Benchmark for α-cristobalite SiO2

Young's modulus: calculated: PET-MAD-S 1.6 (machine-learned potential) 69.03 GPa; non-SCC DFTB (tight binding) 67.86 GPa; HSE06 68.32 GPa; r²SCAN 65 GPa; PBE+D3(BJ) 73.97 GPa; LDA 53.93 GPa; PBEsol 61.27 GPa; PET-OMAD-S (machine-learned potential) 55.61 GPa; AM05 75.19 GPa; rigid-ion Morse (force field) 66.47 GPa; MACE-MPA-0 (machine-learned potential) 68.19 GPa; r2SCAN+rVV10 71 GPa; SevenNet-l3i5 (machine-learned potential) 65.74 GPa; PBE 64.22 GPa | expt.: 65 GPa (low cristobalite, 296 K); 65.17 GPa (α-cristobalite, 298 K, isotropic aggregate average from single-crystal elastic constants); 65.2 GPa (Hill average of Brillouin-scattering elastic constants)
Cohesive energy: calculated: r²SCAN 6.46 eV/atom; r2SCAN+rVV10 6.54 eV/atom; the RPA on formation and cohesion (on r2SCAN's orbitals) 6.17 eV/atom; diffusion Monte Carlo on cohesion (with LDA's fixed nodes) 6.5 eV/atom; PBE 6.38 eV/atom | expt.: 1855.3 kJ/mol, or 6.4095 eV per atom (α-cristobalite, 298 K, enthalpy of atomisation from thermochemical data); 6.4 eV per atom (α-cristobalite); 6.377 eV per atom (α-cristobalite, 0 K)
Shear modulus: calculated: rigid-ion Morse (force field) 38.96 GPa; HSE06 44.09 GPa; r2SCAN+SOC 42.45 GPa; AM05 43.28 GPa; PBEsol 39.7 GPa; LDA 38.12 GPa; PET-MAD-S 1.6 (machine-learned potential) 40.82 GPa; rev-vdW-DF2 40.52 GPa; MACE-MPA-0 (machine-learned potential) 40.31 GPa; r²SCAN 42.6 GPa; r2SCAN+rVV10 42 GPa; BEEF-vdW 42.01 GPa; PBE 41.26 GPa; SevenNet-l3i5 (machine-learned potential) 40.77 GPa | expt.: 39.1 GPa (α-cristobalite, 298 K, Voigt-Reuss-Hill average)
Volume: calculated: PBEsol 14.92 Å³/atom; HSE06 15.16 Å³/atom; PBE0 15.15 Å³/atom; LDA 13.84 Å³/atom; PBEsol+D3 12.07 Å³/atom; RPBE 14.16 Å³/atom; MS2 14.35 Å³/atom; PBE 15.29 Å³/atom; r²SCAN 14.33 Å³/atom; PET-MAD-S 1.6+D3(BJ) (machine-learned potential) 13.69 Å³/atom; BKS (force field) 13.18 Å³/atom; PET-OMAD-S+D3(BJ) (machine-learned potential) 13.51 Å³/atom; CHGNet 0.3.0+D3(BJ) (machine-learned potential) 13.7 Å³/atom; MACE-MPA-0+D3(BJ) (machine-learned potential) 14.01 Å³/atom | expt.: 14.27 Å³/atom (296 K, diffraction)